- Nb5Ni [Cmmm, no. 65], pressurized to 15 GPa: r2SCAN+rVV10 volume 15.5 Å³/atom; vs lab value: Nb5Ni (Fd-3m) at ambient pressure: volume = 16.44 Å³/atom (diffraction)
- CuPN2 [I-42d], -2.4% uniaxial strain along [001]: DFT (PBEsol) volume 9.4 Å³/atom
- 2H-NbS2 [P6_3/mmc, no. 194], +1% strain applied along the [11-20] axis: DFT-LDA volume 17.7 Å³/atom
- CaCo2O6 [P-31m, no. 162], +0.75% strain applied along the [11-20] axis: DFT (PBEsol) volume 11.1 Å³/atom
- Cu3AgBr4 [P-43m]: MS0 volume 24.4 Å³/atom
- Ir3Ga2Al [P4/mmm, no. 123]: r2SCAN-L volume 13.9 Å³/atom
- MgAl5 [P-6m2]: mBEEF volume 17.1 Å³/atom
- Ca3Y2LuRh6 [Cmmm, no. 65]: BEEF-vdW volume 20.4 Å³/atom
- Cs2SrCdBi2 [P-4m2, no. 115]: PBEsol+D3 volume 40.7 Å³/atom
- CdCu2SiSe4 [I-42m, no. 121]: MACE-MPA-0 (machine-learned potential) volume 23.2 Å³/atom
- zincblende Si0.5Ge0.5, -0.5% strain applied along the [110] axis: MS0 volume 21.2 Å³/atom
- RbKMgH4 [I4mm, no. 107]: r2SCAN meta-GGA volume 16.5 Å³/atom
- Cu2ZnI4 [P-42m, no. 111]: AM05 volume 31.7 Å³/atom
- SiGe9 [I-4m2], -0.8% uniaxial strain along [110]: Tersoff (force field) volume 22.3 Å³/atom
- hexagonal MnCoGe [P6_3/mmc, no. 194]: BEEF-vdW volume 12.5 Å³/atom
- Hf2Pt2AlSb [I-42d, no. 122]: DFT (PBEsol) volume 20.2 Å³/atom
- ZnAl4As4S [R3m, no. 160], (0001) in-plane biaxial strain of +2.4%: PET-OMat-S (machine-learned potential) volume 23.8 Å³/atom
- N2O [Pnma, no. 62], pressurized to 1 GPa: rVV10 volume 13.6 Å³/atom
- Hg2Mg2Se3Te [P-4m2], -0.8% biaxial strain in the (100) plane: DFT-LDA volume 27.6 Å³/atom
- Cs2MgZnAg2Se4 [C222]: N12 volume 29.6 Å³/atom
- ZnGa2SnN4 [I-4, no. 82]: DFT (PBEsol) volume 12.3 Å³/atom
- SrSnO3 [R-3]: r2SCAN meta-GGA volume 14.8 Å³/atom; vs lab value: SrSnO3 (Pnma): volume = 13.07 Å³/atom (diffraction)
- ordered Mg0.5Zn0.5O [I4_1/amd, no. 141]: PBEsol+U volume 9.0 Å³/atom
- blue gold (AuIn2): r2SCAN-L volume 24.7 Å³/atom; vs lab value: volume = 22.91 Å³/atom (diffraction)
- TiPd2Zn3 [P4mm, no. 99]: DFT (PBEsol) volume 14.3 Å³/atom
- Ba2SrCa [F-43m]: LAK volume 58.4 Å³/atom
- CuAl [P2/m, no. 10]: DFT (PBEsol) volume 13.0 Å³/atom; vs lab value: CuAl (C2/m): volume = 14.03 Å³/atom (diffraction)
- InCuSnS3 [P2_1/m, no. 11]: r2SCAN meta-GGA volume 20.9 Å³/atom
- BaCa2SeO6 [R-3, no. 148], (0001) in-plane biaxial strain of -2%: PBE0 volume 13.7 Å³/atom
- AlGaV2O8 [Cm, no. 8]: r2SCAN meta-GGA volume 11.0 Å³/atom
- Zr2VSi2Ge [Cmmm, no. 65]: DFT (PBEsol) volume 16.1 Å³/atom
- TiZrTa2Si2 [I4mm, no. 107]: PET-OMAD-S (machine-learned potential) volume 17.1 Å³/atom